DFT-r2SCAN run on ordered Hf0.25Zr0.75N [P-1, #2], substitutional Se impurity at the N site (SeN) (site 5 of 5), 1-in-16 replacement finished: electronic density of states near the Fermi level (within about 0.4 eV) = 0.316 states/eV per atom
DFT-PBEsol run on CdNa17Sb6 [P-62m, #189] finished: calculated maximum bandgap in the neighbourhood of the Fermi energy = 0.245 eV, calculated highest occupied to lowest unoccupied eigenvalue gap = 0.000 eV
PBE+D3 run on ordered RbCaAs0.5Sb0.5 [P4mm, #99], neutral Ca vacancy (VCa), biaxially strained by +1.5% in the (001) plane, cell of 24 atoms finished: calculated maximum bandgap in the neighbourhood of the Fermi energy = 1.067 eV, calculated highest occupied to lowest unoccupied eigenvalue gap = 0.000 eV
DFT-PBE run on C2SiTi [P3m1, #156], substitutional P impurity at the C site (PC) (site 4 of 6), 1-in-18 replacement (remark: doubtful) finished: total spin magnetic moment of the cell = 0.935 μB
DFT-PBE run on rutile TiO2 [P42/mnm], (001) surface, 4.4 Å film (remark: doubtful: it includes the strain energy of another functional's geometry) finished: γ_surf = 1.91 J/m^2 [observed: TiO2 (rutile, P42/mnm): mean surface energy = 2.2 J/m² (surface enthalpy)]
HSE03 run on (11-20) ordered NaCl0.5Br0.5 surface [R-3m, #166], 10.4 Å thin film finished: conduction band minimum below the vacuum level = 2.00 eV
PBE+D3(BJ) run on Sn2S3Se [Pmn21], sheet, 2 layers (remark: doubtful) finished: valence band maximum below the vacuum level = 6.12 eV
DFT (LDA) run on CuMnSb [I-4m2, #119], neutral O at an interstitial site (O_{i}), vs. pure elements, 24 atoms/cell (remark: doubtful: it includes the strain energy of another functional's geometry) finished: energy of formation = -1.22 eV
PBE+D3(BJ) run on CGeSi2 [Cm, #8], substitutional N impurity at the C site (NC) (site 1 of 2), x_N = 25% finished: electronic density of states near the Fermi level (within about 0.4 eV) = 0.153 states/eV per atom
DFT-PBE run on AgO2Sc [P63/mmc, #194], substitutional Mg impurity at the Ag site (MgAg), x_Mg = 12.5% (remark: doubtful: the moment doesn't fit the electron count, so bands are partly filled on this k-mesh) finished: total spin magnetic moment of the cell = 0.810 μB, highest spin moment of any atom = 0.030 μB
DFT (LDA) run on ZnCdAl4O8 [F-43m] finished: formation energy from the elements = -3.05 eV/atom
DFT-PBEsol run on 8H-SiC [P63mc], Al substituting for Si (site 1 of 4), 4.17% Al finished: a-axis length = 3.088 Å, cell length c = 20.20 Å, average distance from the dopant site to its 4 nearest neighbors = 1.987 Å, change in average atomic volume = 0.697 %
rev-vdW-DF2 run on (010) ordered WGe0.5Si1.5 surface [Amm2, #38], 4.6 Å thin film (remark: doubtful) finished: electronic density of states near the Fermi level (within about 0.2 eV) = 0.779 states/eV per atom
DFT (LDA) run on SSeW [P-3m1, #164], freestanding sheet, number of layers: 2 finished: calculated minimum direct band gap = 1.770 eV [observed: SSeW (alloy, P63/mmc): optical gap = 1.77 eV (1 layer, micro-photoluminescence peak)]
PET-OMAD-S (machine-learned potential) run on K2Au8Sn3Ge [Fmm2] finished: mean atomic volume = 22.5 Å3/atom
PET-OMAD-S (machine-learned potential) run on C3Hf2Ta [C2/m, #12] finished: formation energy from the elements = -0.96 eV/atom
SevenNet-l3i5 (machine-learned potential) run on AsMoP2TaW [Cm, #8] finished: shear modulus (VRH average) = 72.86 GPa, VRH-averaged elastic modulus E = 192.9 GPa, largest normal-mode wavenumber at the simulation cell's Brillouin-zone center = 396.1 cm⁻¹, enthalpy of mixing ΔH_mix from the Amm2 end members TaWMoP3 and TaWMoAs3 = 25.73 meV per atom, Poisson's ratio νH in the Hill approximation = 0.324, aggregate compressional wave velocity VP = 5.159 km s⁻¹
DFT-PBE run on AlCHf3 [Cmcm, #63] finished: electronic density of states near the Fermi level (within about 0.4 eV) = 0.554 states/eV per atom
DFT-PBE run on BrCrLiP [P3m1, #156], substitutional Te impurity at the Br site (TeBr), 1-in-9 replacement finished: calculated maximum bandgap in the neighbourhood of the Fermi energy = 0.258 eV, calculated highest occupied to lowest unoccupied eigenvalue gap = 0.000 eV
HSE06+D3(BJ) run on fluorite CaF2, neutral F vacancy (VF), 24-atom supercell finished: calculated maximum bandgap in the neighbourhood of the Fermi energy = 6.552 eV, calculated highest occupied to lowest unoccupied eigenvalue gap = 1.434 eV, total spin magnetic moment of the cell = 1 μB, highest spin moment of any atom = 0.027 μB [observed: undoped CaF2 (Fm-3m): band gap = 12.0 eV]
PBE+D3(BJ) run on (100) ordered Sn0.5Si0.5O2 surface [I-4, #82], 5.3 Å thin film finished: conduction band minimum below the vacuum level = 5.33 eV
PBE0@PBE run on GaS [R3m, #160], freestanding sheet, number of layers: 4 finished: valence band maximum below the vacuum level = 6.50 eV [observed: GaS (P63/mmc): ionisation energy = 6.5 eV (ultraviolet photoemission in ultrahigh vacuum)]
PET-MAD-S 1.6 (machine-learned potential) run on (10-10) InTl surface [R-3m, #166], 4.0 Å thin film finished: γ_surf = 0.40 J/m^2
PET-OMat-S (machine-learned potential) run on CN2Ta6 [P-31m, #162] finished: shear modulus (VRH average) = 115.7 GPa, VRH-averaged elastic modulus E = 304.4 GPa, elastic constant C11 = 407.0 GPa, elastic constant C12 = 202.2 GPa, elastic constant C13 = 207.5 GPa, elastic constant C33 = 434.7 GPa